With RPBE, we obtain for ordered AlP₀.₅As₀.₅ (No. 160) a hole mass (harmonic mean over directions) of 0.287 m_e.
With PBEsol, we obtain for LaYSc₂O₆ (No. 121) a mean electron mass of 0.99 m_e.
Calculations on Li₄NbO₄ (No. 87) (+1.5% [100] uniaxial strain) with PBEsol yield a density of states within about 0.2 eV of the Fermi level of 0.031 states/eV per atom.
Calculations on EuCaMn4P4 (P2/m) (+1.6% biaxial strain in the (001) plane, other dimensions held) with PBE yield a net moment of 1.52 μB/atom.
Calculations on ordered ZnSe₀.₅S₀.₅ (No. 115) (ε_biax = +2% in the (001) plane, all other strains zero) with PBEsol yield a lowest optical phonon at the zone centre (negative if imaginary) of 82.05 cm⁻¹.
Calculations on PbMoO₃Se (No. 38) with PBEsol yield a density of 6.573 g/cm³, a mean distance to the nearest neighbour of 2.086 Å, a lattice constant a of 3.286 Å, a lattice constant b of 6.449 Å, a lattice constant c of 10.26 Å and a mean distance from the Mo site to its 4 nearest neighbours of 1.883 Å.
With HSE06@PBE, we obtain for Cs₂RbI₃ (No. 139) (+3% strain along the [001] axis, no transverse cell relaxation) a computed band gap of 4.79 eV.
Calculations on CrI₂ (No. 4) (ε_biax = +4.5% in the (010) plane, all other strains zero) with r2SCAN+D3(BJ) yield a largest spin moment on one atom of 3.841 μB and a mean in-plane stress, positive in tension of 2.172 GPa. Measurements on unstrained CrI2 (Cmc21) find an ordered moment of 2.95 μB (for Cr, 8 K, time-of-flight neutron powder diffraction).
Calculations on BiVSe₄ (No. 187) with PBE+D3(BJ) yield a density of states within about 0.2 eV of the Fermi level of 0.538 states/eV per atom, a spin polarisation near the Fermi level of -10.62 % and a largest spin moment on one atom of 1.019 μB.
Calculations on CuNi (No. 187) (pressurized to 7.5 GPa) with PBEsol (remark: doubtful) yield a density of states within about 0.2 eV of the Fermi level of 0.846 states/eV per atom and a largest spin moment on one atom of 0.007 μB.
With PBE, we obtain for Li₄AgF₅ (No. 12) (under biaxial strain of -1.5% in the (001) plane) a computed band gap of 2.77 eV.
With PET-MAD-S 1.6 (machine-learned potential), we obtain for ordered In₀.₅Al₀.₅P (No. 156) (under biaxial strain of +2% in the (11-20) plane) a volume of 23.7 Å³/atom.